First-principles data

At the MS1 level, BaTiO3 (space group Amm2) shows an average volume per atom of 12.9 Å^3/atom. When it is measured, the volume is 12.85 Å³/atom (diffraction). According to GGA-PBEsol, CaAuInGa (space group C2/m) has an elastic-constant Debye temperature TD of 261.0 K. At the PET-OMat-S (machine-learned potential) level, monoclinic Pb₄Li₄YGdCa₂ (space group C2/m) shows an average volume per atom of 25.6 Å^3/atom. According to r²SCAN, orthorhombic Ti₃NSe (space group Cmcm) has an average volume per atom of 13.4 Å^3/atom.